DFT results

MgCu₂HfSe₄ (space group I4̄); HSE06; calculated E_gap 2.56 eV
Li₃UO₄ (space group I4/mmm); PBEsol; volume 10.3 Å³/atom
LiAgScAlS₄ (space group I4̄); PBEsol; me* 0.84 m_0
WCu (space group Pmma), using the WIr cell parameters; HSE06; N(E) within ~0.2 eV of EF 0.483 states/eV per atom; average electron speed at the Fermi level 5.450 10⁵ m/s
CrCoPt₂ (space group P4/mmm), under biaxial strain of +4.5% in the (001) plane, other dimensions fixed; HSE12s (remark: doubtful: it relaxed to a cell whose proportions differ from the given one's by over 8%); magnetization M 1.66 Bohr magnetons per atom
Rb₂InGaAs₂O (space group Cm), 1 GPa; GLLB-SC; me* 0.32 m_0
CsRbIrCl₄Br₂ (space group I4̄m2); PBEsol+SOC (remark: doubtful); magnetization M 0.02 Bohr magnetons per atom
CuInSn (space group C2/m), using the AuInSn cell parameters; r2SCAN; N(E) within ~0.2 eV of EF 0.448 states/eV per atom
Sc2ZrTiCo4 (space group P4/mmm), +2.4% biaxial strain in the (100) plane; MACE-MPA-0 (machine-learned potential); volume 15.2 Å³/atom
galena (PbS) (space group Fm3̄m), ε_biax = -0.5% in the (110) plane; r2SCAN; volume 26.5 Å³/atom; vs measured: unstrained PbS (Fm-3m): volume = 25.98 Å³/atom (200 K, diffraction)
Eu₂BiSb₂ (space group Immm), 1 GPa; r2SCAN; magnetization M 2.73 Bohr magnetons per atom
Ag₂Ni (space group P3̄m1); PET-OMat-S (machine-learned potential); enthalpy of formation 0.19 eV atom⁻¹
Hf₃VN (space group C2/m); r2SCAN; mean first-shell distance ⟨R⟩ for the Hf site 2.203 angstrom
Pd₇In (space group I4/mmm), -4.5% strain applied along the [001] axis; WC; N(E) within ~0.2 eV of EF 1.275 states/eV per atom
Hf₃Zr₃Ru₄Ir₂ (space group P4/mmm); LDA; N(E) within ~0.4 eV of EF 0.608 states/eV per atom
C7H3F2As (space group P21/m); r2SCAN+D4; calculated E_gap 2.38 eV